Computed values

- HfPaRb2Te6 (Fm-3m, No. 225): r2SCAN+rVV10 shear modulus G 20 GPa, Young's modulus E 53 GPa
- In12P10S3 (Cmc21, No. 36): r2SCAN+rVV10 shear modulus G 24 GPa, Young's modulus E 62 GPa
- MnO4Sr (I41/a, No. 88): r2SCAN meta-GGA shear modulus G 30 GPa, Young's modulus E 80 GPa
- Co2ZrGe (Fm-3m): r2SCAN meta-GGA shear modulus G 77 GPa, Young's modulus E 201 GPa
- WC-type MoN (P-6m2): r2SCAN meta-GGA shear modulus G 180 GPa, Young's modulus E 465 GPa [lab value: MoN (P63mc): shear modulus 190 GPa (ultrasonic sound velocities)]
- HoRh3B2 (P6/mmm): r2SCAN meta-GGA shear modulus G 115 GPa, Young's modulus E 295 GPa
- Cu4S6Ti3 (P21/m, No. 11): r2SCAN meta-GGA shear modulus G 38 GPa, Young's modulus E 100 GPa
- O54Ti11V13 (P-1, No. 2): r2SCAN+U shear modulus G 13 GPa, Young's modulus E 29 GPa
- Si3B22C4 (P1): r2SCAN meta-GGA shear modulus G 194 GPa, Young's modulus E 449 GPa
- FeH2O4V (Pm, No. 6): r2SCAN+U shear modulus G 88 GPa, Young's modulus E 220 GPa
- Cl6FeMo (P-62m, No. 189): r2SCAN+U+rVV10 shear modulus G 6 GPa, Young's modulus E 17 GPa
- F13K5Ti2 (Cm, No. 8): r2SCAN meta-GGA shear modulus G 8 GPa, Young's modulus E 21 GPa